When GaP (F-43m) is measured, the band gap is 2.24 eV (p-type). MS2 predicts that a neutral Ga interstitial in zinc-blende GaP (F-43m) (32-atom cell) has a computed largest eigenvalue gap in the neighborhood of the Fermi level of 0.682 eV and a computed energy separation between the highest filled and lowest empty states of 0.000 eV.
r²SCAN gives a 2D slab of BiSb3Se2Te4 a computed largest eigenvalue gap in the neighborhood of the Fermi level of 0.899 eV and a computed energy separation between the highest filled and lowest empty states of 0.899 eV.
LDA gives an Au_{Pt} center in half-Heusler PtScSb (F-43m, cubic) (1/8 substitution) a computed largest eigenvalue gap in the neighborhood of the Fermi level of 0.460 eV and a computed energy separation between the highest filled and lowest empty states of 0.000 eV.
AM05 gives NiMgO2 (R-3m, rhombohedral) a computed largest eigenvalue gap in the neighborhood of the Fermi level of 0.712 eV and a computed energy separation between the highest filled and lowest empty states of 0.712 eV.
HSE06 gives a neutral V_{S} center in TaNa3S4 (P-43m, cubic) (simulation box of 32 atoms) (remark: doubtful) a computed largest eigenvalue gap in the neighborhood of the Fermi level of 2.307 eV.
In experiments on undoped BiSCl (Pnma), the band gap is 1.89 eV (experimental value quoted from Springer Materials). TPSS gives a neutral S interstitial in demicheleite-(Cl) (BiSCl) (Pnma) (24-atom cell) a computed largest eigenvalue gap in the neighborhood of the Fermi level of 1.334 eV and a computed energy separation between the highest filled and lowest empty states of 1.334 eV.
LDA gives a Mg_{In} center (site 2 of 2) in GaIn2N3 (P3m1, trigonal) (25% Mg-doped) a computed largest eigenvalue gap in the neighborhood of the Fermi level of 0.364 eV and a computed energy separation between the highest filled and lowest empty states of 0.000 eV.
HSE06 gives HgCsF3 (P4/mmm, tetragonal) (with -1.2% equibiaxial strain applied parallel to (001)) a computed largest eigenvalue gap in the neighborhood of the Fermi level of 2.341 eV and a computed energy separation between the highest filled and lowest empty states of 2.341 eV.
When NbLiO3 (R3c) is measured, the optical gap is 3.78 eV. HSE06@PBE gives ilmenite-type NbLiO3 (R-3, rhombohedral) a computed largest eigenvalue gap in the neighborhood of the Fermi level of 5.872 eV and a computed energy separation between the highest filled and lowest empty states of 5.872 eV.
GFN1-xTB (tight binding) gives In substituting for Sn in SnSi4C5 (R3m) (1 in 4) a computed largest eigenvalue gap in the neighborhood of the Fermi level of 1.844 eV and a computed energy separation between the highest filled and lowest empty states of 0.000 eV.
Measurements on CrPS4 (C2/m) find an optical gap of 1.4 eV (optical absorption edge) and an ordered moment of 2.8 μB (for Cr, give or take 0.1, at 3 K, by neutron diffraction, on a powder). B3LYP predicts that CrPS4 (C2/m, monoclinic) has a computed largest eigenvalue gap in the neighborhood of the Fermi level of 2.492 eV, a computed energy separation between the highest filled and lowest empty states of 2.492 eV and a maximum local spin moment of 3.002 Bohr magnetons.
Experimentally, undoped B (phase not stated) has a band gap of 1.55 eV (298 K). rSCAN predicts that a neutral He_{i} center in alpha-rhombohedral B (simulation box of 48 atoms) has a computed largest eigenvalue gap in the neighborhood of the Fermi level of 1.573 eV and a computed energy separation between the highest filled and lowest empty states of 1.573 eV.
r2SCAN+rVV10 predicts that a neutral Ge vacancy in GeSb2Se4 (R3m) (28-atom cell) has a computed largest eigenvalue gap in the neighborhood of the Fermi level of 0.348 eV and a computed energy separation between the highest filled and lowest empty states of 0.000 eV.
Measurements on undoped Bi2Te3 (R-3m) find a band gap of 0.15 eV (300 K). PBE+D3(BJ) gives a Cl_{Te} center (3-fold site) in Bi2Te3 (R-3m, rhombohedral) (1/21 substitution) a computed largest eigenvalue gap in the neighborhood of the Fermi level of 0.309 eV and a computed energy separation between the highest filled and lowest empty states of 0.000 eV.
PBE gives a Hf_{Zr} center (site 1 of 2) in Zr2GeSiO8 (I-4, tetragonal) (1/8 substitution) a computed largest eigenvalue gap in the neighborhood of the Fermi level of 3.988 eV and a computed energy separation between the highest filled and lowest empty states of 3.988 eV.
When unstrained SnTe (Fm-3m) is measured, the band gap is 0.18 eV. PBE gives SnTe (I4/mmm, tetragonal) (with +1% equibiaxial strain applied parallel to (001)) (remark: doubtful: the k-points may have missed a band edge, or a crossing of bands) a computed largest eigenvalue gap in the neighborhood of the Fermi level of 0.242 eV and a computed energy separation between the highest filled and lowest empty states of 0.242 eV.
PBE predicts that Si substituting for Ga (site 1 of 2) in defect chalcopyrite ZnGa2S4 (I-4) (1 in 10) (remark: doubtful: the cell may not be fully relaxed) has a computed largest eigenvalue gap in the neighborhood of the Fermi level of 2.262 eV.
In the lab, undoped TlI (Cmcm) shows a band gap of 2.87 eV (single crystal, 2 K, polarised reflectance). HSE06@PBE gives a Br_{I} center in TlI (Cmcm, orthorhombic) (1/12 substitution) a computed largest eigenvalue gap in the neighborhood of the Fermi level of 2.689 eV and a computed energy separation between the highest filled and lowest empty states of 2.689 eV.
PBE+D3(BJ) gives P-AuBr (with +1.2% equibiaxial strain applied parallel to (001)) a computed largest eigenvalue gap in the neighborhood of the Fermi level of 1.577 eV and a computed energy separation between the highest filled and lowest empty states of 1.577 eV.
Experimentally, Ta2O5 (Amm2) has a band gap of 4.0 eV (powder, diffuse reflectance). HSE06@PBE predicts that Ta2O5 (Cmmm, orthorhombic) has a computed largest eigenvalue gap in the neighborhood of the Fermi level of 3.931 eV and a computed energy separation between the highest filled and lowest empty states of 3.931 eV.
HSE06@PBE gives a neutral Ge_{Si} center (next to 4 Si) in GeSi2 (Imm2, orthorhombic) (simulation box of 30 atoms) (remark: doubtful: the k-points may have missed a band edge, or a crossing of bands) a computed largest eigenvalue gap in the neighborhood of the Fermi level of 1.151 eV and a computed energy separation between the highest filled and lowest empty states of 1.151 eV.
PBEsol gives ZrHfGe2O8 (I-4, tetragonal) a computed largest eigenvalue gap in the neighborhood of the Fermi level of 3.755 eV and a computed energy separation between the highest filled and lowest empty states of 3.755 eV.
PBE0 predicts that a neutral V_{Cu} center in alpha-CuAgPO4 (simulation box of 28 atoms) (remark: doubtful: the cells may be in different spin or electronic states, so their differences needn't come from the stated change) has a computed largest eigenvalue gap in the neighborhood of the Fermi level of 1.493 eV.
As measured, undoped ZrO2 (phase not stated) has a band gap of 5.8 eV. PBEsol predicts that a neutral V_{O} center in anatase-type ZrO2 (simulation box of 30 atoms) has a computed largest eigenvalue gap in the neighborhood of the Fermi level of 3.027 eV and a computed energy separation between the highest filled and lowest empty states of 0.730 eV.
PBE0@PBE gives Ba2F2BrCl (P4mm) a computed largest eigenvalue gap in the neighborhood of the Fermi level of 7.124 eV and a computed energy separation between the highest filled and lowest empty states of 7.124 eV.
HSE06 gives a neutral Mg_{La} center (10-fold site) in MgLa4OS6 (P6_3mc, hexagonal) (simulation box of 24 atoms) a computed largest eigenvalue gap in the neighborhood of the Fermi level of 3.554 eV and a computed energy separation between the highest filled and lowest empty states of 0.000 eV.
PBEsol gives HfSnGe2O8 (I-4) a computed largest eigenvalue gap in the neighborhood of the Fermi level of 2.083 eV and a computed energy separation between the highest filled and lowest empty states of 2.083 eV.
Measurements on Ga0.25Al0.75N (alloy, wurtzite, P63mc) find a band gap of 5.25 eV (film, 300 K, deep-UV photoluminescence). HSE06 gives ordered Ga0.25Al0.75N (Cm, monoclinic) a computed largest eigenvalue gap in the neighborhood of the Fermi level of 4.702 eV and a computed energy separation between the highest filled and lowest empty states of 4.702 eV.
LDA predicts that a Cl_{O} center in tetragonal BaO2 (I4/mmm, tetragonal) (25% Cl-doped) has a computed largest eigenvalue gap in the neighborhood of the Fermi level of 2.795 eV and a computed energy separation between the highest filled and lowest empty states of 0.000 eV.
Measurements on undoped Sn3N4 (γ, spinel, Fd-3m) find a band gap of 1.55 eV. HSE06@PBE predicts that a C_{N} center (site 4 of 4) in Sn3N4 (P31c, trigonal) (1/16 substitution) has a computed largest eigenvalue gap in the neighborhood of the Fermi level of 1.438 eV, a computed energy separation between the highest filled and lowest empty states of 1.438 eV, a total magnetic moment per cell of 1 Bohr magnetons and a maximum local spin moment of 0.254 Bohr magnetons.
PBEsol predicts that Si substituting for B in cristobalite-type BPO4 (I-4) (1 in 8) has a computed largest eigenvalue gap in the neighborhood of the Fermi level of 6.541 eV and a computed energy separation between the highest filled and lowest empty states of 0.000 eV.
HSEsol predicts that a neutral Lu_{i} center in ScLuSi2O7 (C2, monoclinic) (simulation box of 33 atoms) has a computed largest eigenvalue gap in the neighborhood of the Fermi level of 4.638 eV, a computed energy separation between the highest filled and lowest empty states of 0.864 eV, a total magnetic moment per cell of 1 Bohr magnetons and a maximum local spin moment of 0.189 Bohr magnetons.